Computed values

According to DFT-LDA, the (100) surface of V5Al2 (C2/m) (9.1 Å film) has a computed band gap of 0.00 eV.
According to r2SCAN meta-GGA, tetragonal ordered Zr₁.₅Ti₂.₅CoAg₃ (I4mm) has a computed band gap of 0.00 eV.
According to HSE06 hybrid DFT, trigonal Cs₂AgCoI₆ (P3̄m1) has a computed band gap of 1.66 eV.
At the r2SCAN+D3(BJ) level, monoclinic CsAgS₃ (C2/c) shows a computed band gap of 1.48 eV.
At the HSEsol level, Na3Ca2TaO6 (Fddd) shows a computed band gap of 5.89 eV.
According to rSCAN, tetragonal FeCoN₂ (P4̄m2) has a computed band gap of 0.00 eV.
According to HSE06 hybrid DFT, cubic Zr₄RuOs₃Fe₄Sn₄ (P4̄3m) has a computed band gap of 1.23 eV.
At the HISS level, the (101) surface of Cd2GeSe4 (I-42m) (21.0 Å film) shows a computed band gap of 2.71 eV.
According to HSE06 hybrid DFT, hexagonal Sc₆PtSeS (P6̄) has a computed band gap of 0.00 eV.
At the HISS level, the (110) surface of Rb2NaCrF6 (Fm-3m) (5.9 Å film) shows a computed band gap of 6.33 eV.
According to HSE06 hybrid DFT, Pt5NiGeSi2 (I-4m2) has a computed band gap of 0.00 eV.
At the MN15-L level, tetragonal Tl₂TeCl₄I₂ (I4/m) shows a computed band gap of 2.19 eV.
According to DFT-LDA, a thin film exposing the (100) face of MgAg₂Cu (film thickness ca. 10 Å, Miller indices {110} referred to the underlying tetragonal lattice) has a computed band gap of 0.00 eV.
According to HISS, a (112̄0)-oriented surface of trigonal Sr₆Pt₂Au (P3̄1m) (thickness t = 11.1 Å) has a computed band gap of 0.00 eV.
According to HISS, a sheet of Bi2Se2Te (R3m) (2 layers) has a computed band gap of 0.99 eV. Experimentally, bulk Bi2Se2Te (alloy, R-3m) has a band gap of 0.25 eV (ARPES at 10-80 K).
At the r2SCAN meta-GGA level, a (001)-oriented surface of tetragonal CeRu₄Sn₆ (I4̄2m) (thickness t = 14.6 Å) shows a computed band gap of 0.00 eV.
According to r2SCANh, rhombohedral Li₃WO₃F₃ (R3) has a computed band gap of 5.97 eV.
According to HSEsol+SOC, a (110)-oriented surface of tetragonal MgTaRh₂ (P4/mmm) (thickness t = 6.4 Å) has a computed band gap of 0.00 eV.
According to DFT (PBEsol), tetragonal In₂B₂PAs₃ (P4̄m2) has a computed band gap of 0.00 eV.
At the HSE06 hybrid DFT level, rhombohedral Y₂Co₃Al (R3̄m) shows a computed band gap of 0.00 eV.
At the HSE06 hybrid DFT level, a (112̄0)-oriented surface of hexagonal Hf₄AuGeN₂ (P6̄m2) (thickness t = 4.8 Å) shows a computed band gap of 0.00 eV.
According to DFT (PBEsol), monoclinic MgPd₇Sb₂As₂ (C2/m) (remark: doubtful: it relaxed to a cell whose proportions differ from the given one's by over 8%) has a computed band gap of 0.00 eV.
At the HISS level, monoclinic Hf₃PtSe₈ (C2/m) shows a computed band gap of 1.27 eV.
At the HISS level, the (11-20) surface of RuCo3 (P-6m2) (6.4 Å film) shows a computed band gap of 0.00 eV.
According to sX-LDA, orthorhombic Rb₂PdSe₂ (Immm) has a computed band gap of 1.35 eV.
According to HISS, a (010)-oriented surface of monoclinic InTaO₃ (C2/m) (thickness t = 8.3 Å) has a computed band gap of 2.36 eV.
According to HSE06 hybrid DFT, a (100)-oriented surface of tetragonal Ti₂RuSi₂ (P4/mbm) (thickness t = 6.1 Å) has a computed band gap of 0.00 eV.
At the DFT-LDA level, tetragonal ordered ZrIn₀.₅Al₀.₅ (I4̄m2) shows a computed band gap of 0.00 eV.
At the HSE06 hybrid DFT level, a (110)-oriented surface of tetragonal Hf₈Sn (I4/mmm) (thickness t = 13.4 Å) shows a computed band gap of 0.00 eV.
At the r2SCAN meta-GGA level, rhombohedral Zn₃TlInSe₆ (R3) shows a computed band gap of 0.89 eV.
According to HSE06 hybrid DFT, monoclinic Sr₃Pd₂Sn₃ (C2/m) has a computed band gap of 0.00 eV.
At the HISS level, rhombohedral RbTlI₂ (R3m) shows a computed band gap of 3.90 eV.